First-principles data

| compound | space group | case | experimental value | functional | remark | net moment [μB per atom] |
|---|---|---|---|---|---|---|
| Ni$_{2}$Al$_{3}$Ge | No. 227 | - | - | PBE | - | 0.0 |
| Ti$_{2}$MnRu | No. 123 | - | - | LDA | - | 0.1 |
| K$_{2}$MgCrF$_{6}$ | No. 139 | under 5 GPa | - | PBE | - | 0.4 |
| RuFe2Pd | P4/mmm | at 6 GPa | - | r2SCAN | doubtful | 0.0 |
| La$_{2}$ScVO$_{6}$ | No. 123 | - | - | PBE | - | 0.2 |
| Co$_{2}$Cu$_{3}$ | No. 166 | - | - | r2SCAN | - | 0.7 |
| RbV$_{4}$O$_{10}$ | No. 12 | - | - | PBE+U | - | 0.1 |
| MnTiO3 | Imma | - | - | r2SCAN | not the ground state | 1.0 |
| FeBr3 | R-3 | +2.4% biaxial strain in the (0001) plane | - | LDA+U | - | 0.0 |
| BaMnPAs | No. 139 | - | - | TPSS | - | 0.0 |
| BaFeO$_{3}$ | No. 221 | ferromagnetic order | BaFeO3 (cubic perovskite, Pm-3m): saturation moment per atom = 0.7 μB (powder, in a saturating field, magnetisation) | PBEsol | - | 0.7 |
| Pb$_{2}$RuNbO$_{6}$ | No. 123 | - | - | r2SCAN | - | 0.1 |